DFT results

lithium magnesium indium telluride LiMg₂InTe₄ [I4̄2m, no. 121] by HSE → calculated energy gap 2.6 eV
TaV₂ intermetallic [I4/mmm, no. 139] by r²SCAN → mass per unit volume 10.18 g/cm^3, energy above the convex hull of competing phases 129 meV atom⁻¹, atomization energy per atom 5.74 eV/atom, DOS(E_F) 1.04 per eV per atom
Hf2TiN [Immm] by r2SCAN+rVV10 → mass per unit volume 10.81 g/cm^3, energy above the convex hull of competing phases 59 meV atom⁻¹, atomization energy per atom 6.87 eV/atom, DOS(E_F) 0.44 per eV per atom
KMgAsO₄ [R3̄, no. 148] by r²SCAN → E_f -2.2 eV/atom
B6As [R-3m], (10-14) surface by r²SCAN (remark: may be polar) → E_surf 2.8 J/m^2
Co3InN [Pm-3m] by the RPA on formation and cohesion (on r2SCAN's orbitals) (remark: from ferromagnetic hcp Co and fcc In) → RPA formation energy -0.01 eV/atom
HfCoGa intermetallic [P6̄2m, no. 189] by r²SCAN → atomic volume 15 Å³/atom
TiAl3-type VPt₃ by r²SCAN → E_f -0.5 eV/atom; vs experimental value: formation enthalpy = -110 kJ/mol (direct synthesis calorimetry at 1473 K)
BaSrZnTeO6 [F-43m] by r²SCAN → E_f -2.2 eV/atom
cesium silver aluminum fluoride Cs₂AgAl₃F₁₂ [R3̄m, no. 166] by HSE → calculated energy gap 5.8 eV
vanadium molybdenum silicide VMoSi₄ [P2, no. 3] by r²SCAN → mass per unit volume 5.55 g/cm^3, energy above the convex hull of competing phases 15 meV atom⁻¹, atomization energy per atom 5.28 eV/atom, DOS(E_F) 0.35 per eV per atom
Zr3Al3C5 [P63/mmc], (0001) surface by GGA-PBEsol → E_surf 1.8 J/m^2